Computed values

When AuCu3-type YPt$_{3}$ is calculated with BEEF-vdW, the atomic volume is 18 Å³/atom. Experimentally, YPt3 (Pm-3m) has a volume of 16.93 Å³/atom (diffraction).
When LiBiSe$_{2}$ [P3m1] is calculated with HSE06, the calculated E$_{g}$^dir is 2.03 eV.
We ran derived from G0W0 from r2SCAN on Sn2TeSe [R3m] and found that its calculated E$_{g}$ (G0W0) is 0.15 eV.
We ran r2SCAN+rVV10 on NaBaP [P4/nmm] and found that its net magnetization is 0.0 μB per atom.